With r2SCAN+rVV10, we obtain for aluminum bismuth selenide (AlBi2Se4) [#166] a formation energy per atom of -0.45 eV atom⁻¹.
With PBEsol, we obtain for strontium calcium aluminum oxide (SrCaAl2O5) [#8] an electron effective mass of 0.44 m0.
Calculations on CNb2Se2 [#166] (R-3m before relaxation) with rVV10 yield a calculated E_g of 0.00 eV.
With BEEF-vdW, we obtain for intermetallic Ru2Ag2Co [#160] (magnetic ordering: UUD) a net spin moment of 0.11 μB per atom.
With rev-vdW-DF2, we obtain for SSb2Te2 [#10] (+1% uniaxial deformation along [010]) an E_strained − E_unstrained of 0.497 meV atom⁻¹ and a tension-positive uniaxial stress of 0.544 GPa.
Calculations on intermetallic Ti4CoCu [#123] ((110)-plane biaxial strain: +0.5%) with PBEsol yield a mean atomic volume of 14.4 Å³/atom.
With SOGGA, we obtain for intermetallic CoPt7 [#139] a net spin moment of 0.44 μB per atom.
With r2SCAN, we obtain for BiO7SbSi2 [#5] a mean atomic volume of 13.5 Å³/atom.
Calculations on sodium actinium osmium selenide (NaAc2OsSe6) [#225] with PET-OMat-S (machine-learned potential) yield a formation energy per atom of -0.88 eV atom⁻¹.
With SevenNet-0 (machine-learned potential), we obtain for intermetallic MnAu3Mg [#11] a formation energy per atom of -0.32 eV atom⁻¹.
Calculations on Y3Au4As4 [Immm] with HISS yield a near-Fermi-level density of states (DOS, window half-width ≈ 0.4 eV) of 0.298 states/eV per atom.
With r2SCAN, we obtain for CSi4 [Imm2] (+4.5% biaxial strain in the (001) plane) (remark: doubtful) an E_strained − E_unstrained of 43.49 meV atom⁻¹.
With HSE06, we obtain for Pb2Cr3As2O2 [I-4m2] (-1% biaxial strain in the (001) plane) (remark: doubtful) a near-Fermi-level density of states (DOS, window half-width ≈ 0.2 eV) of 0.270 states/eV per atom, an electron spin polarization in an energy window around E_F of 42.20 %, a maximum local spin moment of 3.668 μB, an E_strained − E_unstrained of 1.259 meV atom⁻¹ and a mean in-plane normal stress in the tension-positive convention of -1.139 GPa.
Calculations on SrCoAl2 [Cmcm] with r2SCAN yield a formation energy per atom of -0.25 eV atom⁻¹.
With PET-OMat-S (machine-learned potential), we obtain for Cr3Al2Ga2 [Cmmm] (remark: without LO-TO splitting) an ω_max(Γ) of 382 1/cm.
With PBEsol, we obtain for Al2MgSiZn [#107] (+2% uniaxial deformation along [110]) a calculated E_g of 0.00 eV.
Calculations on CMn6O2 [#162] (P = 10 GPa) with HSE06 yield a near-Fermi-level density of states (DOS, window half-width ≈ 0.2 eV) of 0.276 states/eV per atom, an electron spin polarization in an energy window around E_F of -88.83 % and a maximum local spin moment of 3.986 μB.
With rVV10, we obtain for C18H12N6NiS4 [#2] (P = 2 GPa) a mean atomic volume of 11.3 Å³/atom. When C18H12N6NiS4 (P-1) at ambient pressure is measured, the volume is 12.44 Å³/atom (100 K, diffraction).
With PBEsol, we obtain for FeIrPtGa [F-43m] (on the lattice of FeIrNiGa) a calculated E_g of 0.00 eV.
With PBEsol, we obtain for dysprosium palladium germanide (DyPd5Ge2) [#71] a formation energy per atom of -0.69 eV atom⁻¹.
With PBEsol, we obtain for ordered MnAl1.5Ga1.5 [#35] a density ρ of 6.053 g/cm³, a nearest-neighbor distance averaged over all atoms of 2.601 Å, an a-axis length of 5.305 Å, a lattice constant b of 7.899 Å and a unit cell dimension c of 5.237 Å.
With PET-MAD-S 1.6 (machine-learned potential), we obtain for Ir4Zn3In3 [P2/m] a mean atomic volume of 17.6 Å³/atom.
Calculations on lanthanum ruthenium silicide (LaRuSi2) [#63] with r2SCAN yield a near-Fermi-level density of states (DOS, window half-width ≈ 0.2 eV) of 0.403 states/eV per atom, a Voigt–Reuss–Hill shear modulus of 70.68 GPa, a polycrystalline Young's modulus (Hill) of 176.4 GPa, a Poisson's ratio (Voigt–Reuss–Hill average) of 0.248, a longitudinal sound velocity v_l (polycrystalline) of 5.737 km/s and a polycrystalline shear wave velocity of 3.323 km/s.
Calculations on CuSTeY [#14] with Hartree-Fock yield a calculated minimum direct band gap of 6.706 eV.